First-principles data

compound & symmetry & functional & volume [Å^3/atom] & lab value \\
\hline
chalcopyrite CuAlSe$_2$ & - & DFT-r2SCAN & 21.6 & volume = 21.54 Å³/atom (diffraction) \\
Cs2Mg4In2P3 & I4/mmm & r2SCAN+rVV10 & 29.6 & - \\
LiPb$_2$SbTe$_4$ & C2/m & r2SCAN+rVV10 & 31.1 & - \\
Th$_3$Sb$_4$ & I$\bar{4}$3d & DFT-r2SCAN & 30.3 & volume = 29.51 Å³/atom (diffraction) \\
Y$_3$InSb$_4$O$_{16}$ & P2 & DFT-r2SCAN & 12.6 & - \\
SrPbS$_2$ & P4/mmm & vdW-DF-cx & 26.4 & - \\
CuGaSi2As4 & I-4 & DFT-r2SCAN & 21.0 & - \\
Li$_2$TiGeO$_5$ & P1 & r2SCAN+rVV10 & 12.4 & - \\
RbBa$_2$Si$_2$Cl & Cmmm & DFT-PBEsol & 32.8 & - \\
La5Ru2Bi & I4/mcm & DFT-PBEsol & 27.8 & - \\
Lu(BF4)F2 & Pnma & DFT-r2SCAN & 12.9 & - \\
B2 YbAu & - & DFT-r2SCAN & 22.6 & volume = 22.62 Å³/atom (diffraction) \\